Compound, Space group, System, Functional, Remark, Result, experiment
orthorhombic Ga2AlAs2Sb, #44, "(100) face, d_slab = 4.2 Å", HSE06@PBE, -, calculated minimum direct band gap 1.659 eV, -
zincblende CdO, -, "(110) face, d_slab = 3.5 Å", DFT (r2SCAN), -, IP 5.8 eV, -
wurtzite ZnO, P63mc, "(10-10) surface, 8.4 Å film", PW91, -, IP 5.9 eV, ionisation energy = 7.82 eV ((10-10) face)
cubic K2Sn2O3, #199, "neutral V_K defect, 28-atom host supercell, chemical potentials taken from the elemental phases", DFT (PBEsol), -, ΔEf 2.6 eV, -
trigonal Co2NiSi6, #164, -, DFT (LDA), -, calculated band gap 0.0 eV, -
FeSi-type MnSi, -, "(001) face, d_slab = 4.5 Å", DFT (LDA), doubtful: it includes the strain energy of another functional's geometry, E_surf 2.5 J m⁻², -
InAlPAs, R3m, "(11-20) surface, 4.1 Å film", DFT (PBE), -, average nearest-neighbor distance ⟨dNN⟩ 2.410 Å; vertical distance between the film's topmost and bottommost nuclei 2.901 Å; min. internuclear distance 2.312 Å, -
Sc2Pt3Si2, -, "(010) film, about 13 Å thick, with La for the outermost Sc", DFT (PBEsol), -, N(E) within ~0.2 eV of EF 0.386 states/eV per atom, -